DFT results

r2SCAN meta-GGA predicts that PbHfSi₃O₉ [P6̄c2, No. 188] has a directional harmonic mean hole mass ⟨1/m_h*⟩⁻¹ of 1.152 m0.
DFT (PBEsol) predicts that the (0001) surface of ilmenite-type LiNbO3 [R-3] (4.7 Å film) has a mean nearest-neighbour distance of 1.896 angstrom, a slab thickness between the outermost nuclei of 3.100 angstrom and a minimum nearest-neighbour distance of 1.889 angstrom.
PBE+D3(BJ) predicts that 4H-niobium diselenide [P6̄m2, No. 187] has a volume of 21 Å³ per atom. When it is measured, the volume is 22.24 Å³/atom (diffraction).
DFT (PBE) predicts that PtAuSn6Ge2 [P1] (remark: doubtful: it includes the strain energy of another functional's geometry) has a mixing energy relative to PtAuSn₈ and PtAuGe₈ in the C222 structure of 7.954 meV/atom.
DFT (PBEsol) predicts that the sodium lithium rhodium oxide NaLi₂Rh₃O₆ [C2/m, No. 12] (remark: doubtful) has an electron effective mass of 2.05 m0.
DFT-LDA predicts that a (100)-oriented surface of SiO₂ (silica) [P2₁, No. 4] (13.0 Å film) (remark: doubtful: it includes the strain energy of another functional's geometry) has a surface energy per unit area of 1.8 J m-2. In experiments on SiO2 (phase not stated), the mean surface energy is 0.287 J/m² (surface free energy in vacuo).
DFT-LDA predicts that a (112̄0)-oriented surface of In₂NP [R3m, No. 160] (3.8 Å film) has a CBM depth below vacuum of 3.9 eV.
DFT (PBE) predicts that AgCrSe₂ (silver chromium diselenide) [R3m, No. 160] has an enthalpy of formation of -0.4 eV/atom.
HSE06 hybrid DFT gives a (010)-oriented surface of PbTe (lead telluride) [P6₃/mmc, No. 194] (15.5 Å film) a calculated electronic band gap of 0.8 eV. When bulk PbTe (cubic, Fm-3m) is measured, the band gap is 0.31 eV (298 K).
DFT (PBE) gives a (112̄0)-oriented surface of wurtzite tin carbide (7.1 Å film, hydrogen-capped) a CBM depth below vacuum of 2.2 eV.
MACE-MPA-0 (machine-learned potential) predicts that a neutral interstitial hydrogen atom in orthorhombic lanthanum tantalate (24-atom cell, from the pure elements) has a ΔE_f of 0.7 eV.
HSE06@PBE gives a (001)-oriented surface of rock-salt barium sulfide (9.6 Å film) a calculated E_g^dir of 3.108 eV. Experiment gives bulk BaS (NaCl type, Fm-3m) a smallest direct gap of 3.94 eV (single crystal, 2 K, direct gap at X point).